rhombohedral ordered Sn0.125Si0.875 [R3, no. 146] was studied in PBEsol, where its computed energy gap equals 0.00 eV.
GeSi3C3Sn [Cm] (+2.25% biaxial strain in the (001) plane) was studied in PBEsol, where its volume equals 14.4 Å^3/atom.
hexagonal VCoSi [P-62m, no. 189] was studied in PBEsol, where its ρ equals 6.531 g/cc, its average distance from each atom to its closest neighbor equals 2.334 Å, its lattice parameter a equals 5.901 Å, its unit-cell parameter c equals 3.489 Å and its mean V-site bond distance (CN = 15) equals 2.734 Å.
orthorhombic Tb6Ni2Ga [Immm, no. 71] was studied in PBE, where its lattice parameter a equals 9.235 Å, its lattice constant b equals 9.639 Å and its unit-cell parameter c equals 10.02 Å.
Within PBEsol+D3, a freestanding sheet of CuSn3O4 (+6% uniaxial strain in its plane, at right angles to a shortest lattice vector, other dimensions held) is found to have a computed energy gap of 0.00 eV.
Within PET-OMat-S (machine-learned potential), Mo3Si [Fm-3m] is found to have a volume of 14.9 Å^3/atom. Measurements on Mo3Si (Pm-3n) find a volume of 14.58 Å³/atom (diffraction).
Within PBE, tetragonal CsInHf2O6 [P4/mmm, no. 123] (at 3 GPa) (remark: doubtful: the gap is so narrow that the bands may be inverted) is found to have a hole eff. mass (directional harmonic avg.) of 2.175 mₑ.
Mn6SnGeC2 [P4/mmm] (+1% uniaxial strain along [001]) was studied in SevenNet-0 (machine-learned potential), where its E(ε) − E(0) equals 0.724 meV/atom and its σ_uniaxial (tensile > 0) equals 2.027 GPa.
monoclinic Ga2AlPAs2 [Cm, no. 8] (-2% biaxial strain in the (001) plane) was studied in PBE, where its hole eff. mass (directional harmonic avg.) equals 0.195 mₑ.
Within PBEsol, orthorhombic FeAgSi2 [Pmn21, no. 31] (at 6 GPa) is found to have a density of states within about 0.2 eV of the Fermi energy of 0.258 states/eV per atom, a spin polarization near the Fermi level of 41.54 % and a largest on-site spin moment of 1.039 μ_B.
rhombohedral ordered Mg0.5Cd0.5S0.5Te0.5 [R3m, no. 160] (+1% biaxial strain in the (11-20) plane) was studied in PBE, where its lattice parameter a equals 4.373 Å, its unit-cell parameter c equals 21.78 Å, its ρ equals 4.131 g/cc, its average distance from each atom to its closest neighbor equals 2.635 Å, its shortest Te–X distance (X in the first shell) equals 2.794 Å and its distance from tellurium to the furthest atom in its first coordination sphere equals 2.843 Å.
Within HSE06, pyrite PdSe2 (at 3 GPa) is found to have a computed energy gap of 0.00 eV. In the lab, PdSe2 (distorted pyrite-type orthorhombic, Pbca) at ambient pressure shows a band gap of 0.4 eV.
Within r2SCAN, orthorhombic NiAl3 [Cmmm, no. 65] (remark: doubtful) is found to have an avg. Fermi velocity v_F of 6.628 10⁵ m/s.
cubic Cs3Bi [Fm-3m, no. 225] (on the lattice of Rb3Bi) was studied in LDA (VWN), where its computed minimum direct band gap equals 0.971 eV.
Within SCAN, double perovskite Ba2CaMoO6 (-3% biaxial strain in the (001) plane) is found to have an E(ε) − E(0) of 26.41 meV/atom and an average in-plane stress (tensile positive) of -9.732 GPa.
Within PBE+D3(BJ), rhombohedral ordered Ge1.5Sn1.5N4 [R-3m, no. 166] is found to have a hole eff. mass (directional harmonic avg.) of 0.717 mₑ.
Within PBEsol, a sheet of WSO6 (remark: without LO-TO splitting) is found to have a top zone-centre optical mode of 1413 cm-1.
Within PBEsol, Ba2ScTaO6 [Pmm2] (-2% biaxial strain in the (010) plane) (remark: doubtful) is found to have a static dielectric constant ε_0 of 60.6.
Within GFN1-xTB (tight binding), hexagonal GaAs [P63/mmc, no. 194] is found to have a shear modulus (VRH average) of 15.98 GPa, a Young's modulus E in the Hill approximation of 44.34 GPa and a ΔE relative to the ZB phase of 258.1 meV/atom. As measured, GaAs (F-43m) has a shear modulus of 46.6 GPa and a Young's modulus of 117 GPa.
tetragonal MoRuN [I-4m2, no. 119] was studied in r2SCAN, where its computed energy gap equals 0.00 eV.
Within LDA, rhombohedral ordered ZnSn0.5Ge0.5O3 [R3, no. 146] is found to have a heat of formation of -1.87 eV atom⁻¹.
Within LDA, rhombohedral AgScO2 [R-3m, no. 166] (on the lattice of AgInO2) is found to have a computed minimum direct band gap of 2.777 eV.
orthorhombic TiSi [Cmmm, no. 65] was studied in AM05 (remark: without LO-TO splitting), where its top zone-centre optical mode equals 374 cm-1.
Within PBEsol, tetragonal BaSrRuTiO6 [P42/mmc, no. 131] is found to have a computed energy gap of 0.00 eV.
Within PBE, trigonal K2Sn2Si2O7 [P-3m1, no. 164] is found to have a heat of formation of -2.22 eV atom⁻¹.
Within rev-vdW-DF2, a sheet of CaH4ZnO4 is found to have a m_e* of 0.48 mₑ.
trigonal LaLuAl2O6 [P-3m1, no. 164] (+2.25% biaxial strain in the (11-20) plane) was studied in PBE, where its volume equals 13.0 Å^3/atom.
Cu2In2Se3S [C2] (+1.6% uniaxial strain along [010]) was studied in WC, where its E(ε) − E(0) equals 0.623 meV/atom and its σ_uniaxial (tensile > 0) equals 0.545 GPa.
Within PBE, Cs4KF5 [C2/m] is found to have a mean K-site bond distance (CN = 6) of 2.838 Å.
Within PBEsol, rhombohedral ordered YSc0.5In0.5N2 [R3m, no. 160] (+2.4% biaxial strain in the (11-20) plane) is found to have a computed energy gap of 0.59 eV.
InSn [C222] was studied in AM05, where its density of states within about 0.2 eV of the Fermi energy equals 0.500 states/eV per atom.
Within PBE, orthorhombic Y2AlSi2 [Immm, no. 71] (+1.5% biaxial strain in the (001) plane) is found to have a computed energy gap of 0.00 eV.